r²SCAN predicts that K2Mn(SO4)2·2H2O (P-1) has a spin moment of Mn of 4.26 μB.

In the lab, BaMn2Sb2 (I4/mmm) shows an ordered moment of 3.83 μB (tetragonal ThCr2Si2-type, single crystal, for Mn, 6 K, single-crystal neutron diffraction). HSE06 gives BaMn2Sb2 (I4/mmm, #139) a spin moment of Mn of 4.41 μB.

When MnAs (P63/mmc) is measured, the ordered moment is 3.4 μB (NiAs type, for Mn) and the ordered moment is 0.23 μB (NiAs type, for As, induced, antiparallel to Mn moment, neutron diffraction). r2SCAN+D3 gives α-manganese arsenide a spin moment of Mn of 3.67 μB and a spin moment of As of 0.17 μB.